Q: What does DFT-PBEsol give for hexagonal ordered ZrZnGa0.5Al0.5 in #187?
A: The DOS within ~0.2 eV of EF is 0.368 states/eV per atom, the G_VRH is 86.84 GPa, the polycrystalline Young's modulus (Hill) is 210.8 GPa, the C11 is 241.3 GPa, the C12 is 62.35 GPa and the C13 is 80.31 GPa.

Q: What does SevenNet-l3i5 (machine-learned potential) give for neutral V_Se (site 1 of 2) in hexagonal NbW3S4Se4 in #187 (vs. pure elements, 36 atoms/cell) (remark: doubtful: it includes the strain energy of another functional's geometry)?
A: The defect formation enthalpy ΔHf is 2.25 eV.

Q: What does DFT-r2SCAN give for neutral Zn_Ti in tetragonal MgTi2Pt2CuZn2 in #115 (vs. pure elements, 32 atoms/cell)?
A: The defect formation enthalpy ΔHf is 0.95 eV.

Q: What does DFT-r2SCAN give for neutral V_Ga in tetragonal TaPt9Ga2 in #123 (vs. pure elements, 24 atoms/cell)?
A: The defect formation enthalpy ΔHf is 2.41 eV.

Q: What does PET-OMat-S (machine-learned potential) give for Au substituting for Pt (site 1 of 3) in Yb3Pt4 in R-3 (1 in 16)?
A: The substitutional energy is 0.77 eV.

Q: What does r2SCAN+rVV10 give for Ni3Cu3Sn2 in Pmmm?
A: The DOS within ~0.4 eV of EF is 0.485 states/eV per atom.

Q: What does DFT-PBEsol give for a neutral Ir vacancy (14-fold site) in V3Ir4Al8 in Pm-3m (30-atom cell)?
A: The DOS within ~0.4 eV of EF is 0.569 states/eV per atom, the spin polarization near EF is 29.67 %, the total spin moment ms of the cell is 3.292 μ_B and the largest single-site spin moment (m_max) is 0.540 μ_B.

Q: What does DFT-r2SCAN give for a neutral Pt vacancy (11-fold site) in Pt2Zn3Sn2 in P63/mmc (42-atom cell)?
A: The DOS within ~0.4 eV of EF is 0.266 states/eV per atom.

Task: estimate the r2SCAN+SOC result for neutral V_Cu (7-fold site) in trigonal ordered YCuGe0.5Sn0.5 in #156 (vs. pure elements, 24 atoms/cell) (remark: doubtful: it includes the strain energy of another functional's geometry).
Answer: defect formation enthalpy ΔHf 0.78 eV

Q: What does DFT-r2SCAN give for neutral V_Ti in monoclinic TiRu2IrCo4 in #12 (32-atom supercell)?
A: The DOS within ~0.4 eV of EF is 0.932 states/eV per atom, the spin polarization near EF is -29.59 % and the largest single-site spin moment (m_max) is 1.890 μ_B.

Task: estimate the r2SCAN+D3(BJ)-ATM result for the (11-20) surface of Cd3Hg2SeTe4 in R3m (6.8 Å film).
Answer: VBM depth below vacuum 5.35 eV

Q: What does DFT-PBEsol give for cubic ordered Si0.5Sn0.5 in #199?
A: The cell volume per atom is 22.8 Å³/atom.

In the lab, undoped Zn3V2O8 (Cmce) shows a band gap of 2.96 eV (powder, UV-vis absorption edge with integrating sphere).
Q: What does DFT-HSE06 give for Ir substituting for V in Zn3V2O8 in Cmce (1 in 4)?
A: The theoretical maximum gap around the Fermi energy is 2.483 eV and the theoretical energy gap between occupied and unoccupied states is 2.483 eV.

Task: estimate the DFT-HSE06 result for Ru substituting for Sn (3-fold site) in Sn3O4 in P21/c (1 in 12) (remark: doubtful: it includes the strain energy of another functional's geometry).
Answer: substitutional energy 3.68 eV

Task: estimate the DFT-PBEsol result for a neutral Sr-on-Ba antisite (site 2 of 2) in Ba4SrTe5 in R-3m (30-atom cell).
Answer: theoretical maximum gap around the Fermi energy 1.472 eV and theoretical energy gap between occupied and unoccupied states 1.472 eV

Q: What does DFT-PBEsol give for Cl_C (site 1 of 2) in hexagonal Zr4NiC3 in #194 (sublattice concentration 1/18)?
A: The DOS within ~0.4 eV of EF is 0.363 states/eV per atom.

Task: estimate the DFT-r2SCAN result for tetragonal La2Ta2O5Se2 in #139.
Answer: cell volume per atom 17.7 Å³/atom

Task: estimate the DFT-r2SCAN result for Y3ScTe8 in C2.
Answer: cell volume per atom 30.1 Å³/atom

Task: estimate the DFT-PBEsol result for neutral Zn_S (next to 1 Mg and 3 Zn) in tetragonal ordered Mg0.125Cd0.125Zn0.75S in #111 (vs. pure elements, 32 atoms/cell).
Answer: defect formation enthalpy ΔHf 4.79 eV

Q: What does DFT-PBEsol give for triclinic Sc5Fe in #2?
A: The compression modulus is 65 GPa.

Task: estimate the DFT-r2SCAN result for Br_O (4-fold site) in orthorhombic lanthanum titanium trioxide (sublattice concentration 1/24).
Answer: DOS within ~0.4 eV of EF 0.499 states/eV per atom

Q: What does r2SCAN+SOC give for cubic V6IrAu in #200?
A: The formation energy is -0.34 eV atom⁻¹.

Task: estimate the rMS-RPBEl result for a neutral Zn-on-Cr antisite in MnZnCr4S8 in F-43m (28-atom cell, from the pure elements) (remark: doubtful: it includes the strain energy of another functional's geometry).
Answer: defect formation enthalpy ΔHf 2.01 eV

Q: What does DFT-PBEsol give for the (100) surface of MgZn2SSe2 in Imm2 (9.9 Å film)?
A: The theoretical smallest direct gap is 2.142 eV.

Task: estimate the DFT-r2SCAN result for neutral N_i in monoclinic Ga6AlN7 in #8 (28-atom supercell).
Answer: theoretical maximum gap around the Fermi energy 1.077 eV and theoretical energy gap between occupied and unoccupied states 1.077 eV

Task: estimate the DFT-PBEsol result for neutral V_Ir in tetragonal HfIr4Al3 in #123 (32-atom supercell).
Answer: DOS within ~0.4 eV of EF 0.298 states/eV per atom

Q: What does DFT-HSE06 give for W_Mg in monoclinic dimagnesium tricarbide in #12 (sublattice concentration 1/16)?
A: The substitutional energy is 2.95 eV.

As measured, InGaO3 (β-Ga2O3 type, C2/m) has a band gap of 3.3 eV (approximate).
Q: What does DFT (LDA) give for hexagonal InGaO3?
A: The theoretical maximum gap around the Fermi energy is 1.505 eV and the theoretical energy gap between occupied and unoccupied states is 1.505 eV.

Q: What does DFT-PBEsol give for rhombohedral ZnInAsTe in #160 (remark: without LO-TO splitting)?
A: The highest Γ-point phonon frequency is 226 cm^-1.

Task: estimate the DFT-r2SCAN result for neutral H_i in triclinic Ga4Al2PAs5 in #1 (24-atom supercell).
Answer: maximum atomic displacement in the host lattice 0.498 angstrom

Task: estimate the PET-OMat-S (machine-learned potential) result for tetragonal Zr2Rh2In in #127 (remark: without LO-TO splitting).
Answer: highest Γ-point phonon frequency 214 cm^-1

Q: What does rev-vdW-DF2 give for the α-hafnium diantimonide(010) surface (thickness t = 18.7 Å)?
A: The DOS within ~0.2 eV of EF is 0.511 states/eV per atom.